{"compound": "RbLi2SbBr6", "space_group": "R-3", "system": "-0.8% biaxial strain in the (0001) plane", "method": "HSE06", "remark": "without LO-TO splitting", "highest optical phonon frequency at Γ [cm⁻¹]": 262}
{"compound": "tetragonal BeO", "space_group": "I4/m, No. 87", "system": "(001) in-plane biaxial strain of +4.5%", "experiment": "unstrained BeO (P63mc): volume = 6.90 Å³/atom (diffraction)", "method": "Tersoff (force field)", "mean atomic volume [Å3/atom]": 10.0}
{"compound": "tetragonal Zn₂Eu₃Ba", "space_group": "P4mm, No. 99", "method": "r²SCAN", "elastic stiffness c13 [GPa]": 10.80, "elastic stiffness c33 [GPa]": 25.24, "elastic stiffness c44 [GPa]": 14.47, "largest on-site spin moment [μ_B]": 7.074, "Poisson's ratio (Voigt–Reuss–Hill average)": 0.202, "speed of sound (longitudinal, polycrystalline) [km s⁻¹]": 2.509}
{"compound": "BaSrAgBi", "space_group": "F-43m", "method": "TM", "mean atomic volume [Å3/atom]": 33.6}
{"compound": "monoclinic PtPdSr₂P₂", "space_group": "Pc, No. 7", "method": "r²SCAN", "average nearest-neighbor distance at the 3-coordinate P site [Å]": 2.424}
{"compound": "thortveitite (Sc₂Si₂O₇)", "system": "+2.4% (001) biaxial strain, out-of-plane dimension fixed", "method": "PBEsol", "remark": "without LO-TO splitting", "highest optical phonon frequency at Γ [cm⁻¹]": 1083}
{"compound": "monoclinic ordered Sr₀.₅Ca₀.₅O₂", "space_group": "C2, No. 5", "method": "PBEsol", "E_f [eV/atom]": -2.02}
{"compound": "monoclinic SnFBr", "space_group": "C2/m, No. 12", "system": "at 2 gigapascals", "method": "LDA", "softest optical mode frequency at q = 0 (negative if unstable) [cm⁻¹]": 26.65}
{"compound": "monoclinic Sb₂AsS₂", "space_group": "C2/m, No. 12", "system": "at 3 gigapascals", "method": "r2SCAN+D3(BJ)", "longest S–X distance (X = first-shell neighbor) [Å]": 2.677, "relative change in volume ΔV/V0 [%]": -7.234}
{"compound": "orthorhombic AgNiSrSi₂", "space_group": "F222, No. 22", "method": "AM05", "mean atomic volume [Å3/atom]": 17.7}
{"compound": "hexagonal SnCr₃Ge₂", "space_group": "P6/mmm, No. 191", "method": "optB86b-vdW", "mean atomic volume [Å3/atom]": 15.8}
{"compound": "monoclinic WZrGe₂Si₂", "space_group": "C2/m, No. 12", "method": "AM05", "remark": "doubtful: it includes the strain energy of another functional's geometry", "E_f [eV/atom]": -0.34}